PbZnSnSe4 [I-4]
functional: r²SCAN
cell parameter a: 5.682 Å
lattice parameter c: 13.65 Å
density: 5.327 g/cm3
⟨dNN⟩: 2.565 Å
minimum first-shell coordination distance d_min of Zn: 2.490 Å
d_max from Zn to its first coordination shell: 2.490 Å

La4TlNiO8 [Cmmm]
functional: PBE+U
volume per atom: 15.8 Å³/atom

Rb5Ag3 [P3m1]
functional: GGA-PBE
cell parameter a: 4.868 Å
lattice parameter c: 23.11 Å
density: 2.629 g/cm3
⟨dNN⟩: 3.527 Å

K4PbI6 [Pbam], uniaxial [001] strain of +2%
functional: GGA-PBEsol
d_max from Pb to its first coordination shell: 3.220 Å
mean transverse normal strain: -0.489 %

ZrTa2C3 [P2_1/m], uniaxial [001] strain of -0.5%
functional: GGA-PBEsol
D(E) averaged from about 0.4 eV below to about 0.4 eV above EF: 0.284 states/eV per atom
energy relative to the unstrained structure: 0.401 meV per atom
stress along the uniaxial loading direction (positive for tension): -2.247 GPa

WSSe [R3m]
functional: PBE0@PBE
theoretical band gap: 1.91 eV
experiment: WSSe (R3m): optical gap 1.84 eV (film, 1 layer, photoluminescence band centre)

CoCu [P-6m2]
functional: SevenNet-l3i5 (machine-learned potential)
remark: without LO-TO splitting
highest-frequency Γ mode without LO–TO splitting: 294 cm⁻¹

Nb2WCN2 [P3m1], uniaxial [0001] strain of -1.6%
functional: revTPSS
D(E) averaged from about 0.2 eV below to about 0.2 eV above EF: 0.202 states/eV per atom

B1 calcium sulfide, (001) plane strained biaxially by -0.75%
functional: GGA-PBE
remark: doubtful
effective mass of electrons: 0.42 m_e

monoclinic zirconia [P2_1/c], (001) plane strained biaxially by +1.5%
functional: rigid-ion Morse (force field)
volume per atom: 12.0 Å³/atom
experiment: unstrained ZrO2 (P21/c): volume 11.74 Å³/atom (diffraction)

4H-germanium
functional: GGA-PBE
shear modulus (VRH average): 42.56 GPa
E_VRH: 103.3 GPa
C11: 119.6 GPa
C12: 31.52 GPa
C13: 26.35 GPa
C33: 134.8 GPa
experiment: Ge (Fd-3m): shear modulus 54.6 GPa, Young's modulus 133 GPa (polycrystal, 298 K)

fluorite-type Al2Cu [Fm-3m], (001) plane strained biaxially by -2%
functional: r²SCAN
remark: without LO-TO splitting
highest-frequency Γ mode without LO–TO splitting: 317 cm⁻¹